Computed values

Task: estimate the SOGGA result for LaMg2Y (Fm-3m).
Answer: V/N 28 Å^3/atom

Task: estimate the r2SCAN meta-GGA result for NbSrPO2 (P4/mmm).
Answer: V/N 17 Å^3/atom

Q: What does rev-vdW-DF2 give for Mo3S2Se4 (Cm) (biaxial ε∥ = +1.5%, (001) plane)?
A: The V/N is 20 Å^3/atom.

Task: estimate the HSE06 hybrid DFT result for Zn4SSe3 (Pmn21).
Answer: V/N 22 Å^3/atom

Task: estimate the HSE06 hybrid DFT result for GaZnCu2Te4 (I-4) (+0.5% axial strain in the [100] direction).
Answer: V/N 27 Å^3/atom

Task: estimate the rVV10 result for CS2 (P42/mnm) (pressurized to 3 GPa).
Answer: V/N 21 Å^3/atom

Task: estimate the HSE06 hybrid DFT result for YBO2Se (Cmc21) (+2.4% axial strain in the [010] direction).
Answer: V/N 20 Å^3/atom

Q: What does r2SCAN meta-GGA give for AlIn3N2As2 (Pmm2)?
A: The V/N is 20 Å^3/atom.

Task: estimate the SevenNet-l3i5 (machine-learned potential) result for SnCd4Te5 (R-3m).
Answer: V/N 30 Å^3/atom

In the lab, TaPd3 (I4/mmm) shows a volume of 15.01 Å³/atom (diffraction).
Task: estimate the EAM (force field) result for D022 TaPd3 (I4/mmm).
Answer: V/N 16 Å^3/atom

Task: estimate the rVV10 result for HfPd2Ge2 (I4/mmm).
Answer: V/N 18 Å^3/atom

Q: What does PET-OMAD-S (machine-learned potential) give for BiSn2LaO6 (R-3)?
A: The V/N is 16 Å^3/atom.

Task: estimate the GGA-PBEsol result for NiPd2RuSi4 (Pm) (-0.5% axial strain in the [010] direction).
Answer: V/N 13 Å^3/atom

Q: What does optPBE-vdW give for Sb8S9 (R-3m)?
A: The V/N is 26 Å^3/atom.

Task: estimate the B3PW91 result for rock-salt MgSe (Fm-3m) (pressurized to 2 GPa).
Answer: V/N 20 Å^3/atom

Task: estimate the GGA-PBEsol result for Ti2Fe2Rh2SiAl (P-4m2).
Answer: V/N 13 Å^3/atom